Simulation summary

*CH₃C(C)C(CH₂)CH₃ + *O → *CH₃C(C)C(CH)CH₃ + *OH on Ru(0001) by r²SCAN+rVV10//rev-vdW-DF2 (remark: the same calculation in rev-vdW-DF2 missed its lab check) => transition-state energy relative to the separately adsorbed reactants 1.53 eV
bare Co(0001), ordered monolayer of the phosphonic acid C8H19O3P (R-PO(OH)2 → RPO3* + H2, R = octyl), 3.17 molecules per nm², 1 per cell by optB88-vdW on rev-vdW-DF2 geometries (remark: this kind of calculation missed its lab check; such changes were mostly too negative; noisy by about 0.05 eV) => ΔWF upon coating -1.08 eV
gamma′-AlNi₃ (Pm3̄m) by RPBE//rev-vdW-DF2 (remark: only collinear orders in a small cell were searched) => net magnetisation per formula unit 0.76 Bohr magnetons, maximum local magnetic moment 0.26 Bohr magnetons; vs measured: ordered moment 0.075 μB (cubic Cu3Au type (L1_2), for Ni, magnetisation)
MoSi₂ (I4/mmm), freestanding nanowire (growth direction [100], diameter 1.06 nm), 21 atoms/cell, cell formula Mo₇Si₁₄, 300 K, I ∥ wire axis, site-projected within atomic spheres by r2SCAN meta-GGA (remark: magnetic here, unlike the bulk, perhaps spuriously; functionals differ widely on its moments; its moments gain little, and may vanish with more k-points) => ballistic conductance fraction at undercoordinated sites 83.0 %
the reaction MoI* → Mo* + I* on Mo(111) by harmonic transition-state theory on r²SCAN+rVV10//rev-vdW-DF2 (remark: the same calculation in rev-vdW-DF2 missed its lab check on barriers) => decadic logarithm of the forward rate coefficient in s⁻¹ at 200 °C 8.7, decadic logarithm of the forward rate coefficient in s⁻¹ at 300 °C 9.3, decadic logarithm of the forward rate coefficient in s⁻¹ at 400 °C 9.7, log10 of the backward rate constant in site⁻¹ s⁻¹ at 300 °C and unit coverages 8.4
CNH₂/δ-Ni₂Si(100) (Ni-terminated, axes b < a < c) by optB88-vdW//rev-vdW-DF2 (remark: the same calculation in rev-vdW-DF2 missed its lab check) => formation energy w.r.t. CH₄(g) + NH₃(g) + H₂(g) 1.81 eV
Al₃Ti (I4/mmm), Ge atom occupying a Ti lattice site (Ge_{Ti}), chemical-potential range limited by precipitation of the pure elements or by vacancies forming spontaneously, without other compounds as competing phases by optB86b-vdW on r²SCAN geometries (remark: not checked against measurements) => E_sol(Ge), Ti-rich, μ_Ge = E_bulk(Ge) 2.61 eV, E_sol(Ge), Al-rich, μ_Ge = E_bulk(Ge) 1.00 eV
aqueous-phase ligand substitution step [Ge(OH)₆]²⁻ + C₂H₄O₂ ⇄ [Ge(C₂H₃O₂)(OH)₅]²⁻ + H₂O, ligand, in any protonation state: acetate by DLPNO-CCSD(T)/CBS//B3LYP-D4 plus ωB97M-V/SMD solvation with no outer waters (remark: not checked against measurements, and ωB97M-V/SMD's mean absolute error on binding constants is 8.1 log units) => logarithm of the equilibrium constant (log_10 K) at 25 °C 7.6